Compound	Space group	System	Theory	Result	observed
C8H6N2O2S4	P-1, #2	under 1.5 GPa pressure	HISS	calculated minimum vertical band gap 2.121 eV; directionally averaged hole effective mass (harmonic mean) 0.663 m_e	-
SrPdO3	P63/mmc	on the lattice of BaPdO3	DD-r2SCANH	calculated minimum vertical band gap 4.095 eV	-
CdPbCl6	R-3	-	DD-r2SCANH	calculated minimum vertical band gap 2.781 eV	-
ZnSnAsP	I212121, #24	under uniaxial strain of +1.2% in the [100] direction	evGW@r2SCAN	calculated minimum vertical band gap 1.123 eV	-
BaRhO6Br	P312, #149	constrained to the BaRhO6I lattice	B1WC	calculated minimum vertical band gap 1.736 eV	-
Ba5B3O9F	Cm, #8	-	PBEsol0	calculated minimum vertical band gap 5.923 eV	Ba5B3O9F (orthorhombic, Sr5(BO3)3F type, Pnma): optical gap = 5.42 eV (single crystal, 80 K, optical absorption)
LuInSc2Tl4Se8	C2/m, #12	under 2 GPa pressure	TASK	calculated minimum vertical band gap 0.175 eV	-
Mg2HgSe2Te	Cmc21, #36	-	HSE06	calculated minimum vertical band gap 2.171 eV; directionally averaged hole effective mass (harmonic mean) 0.435 m_e	-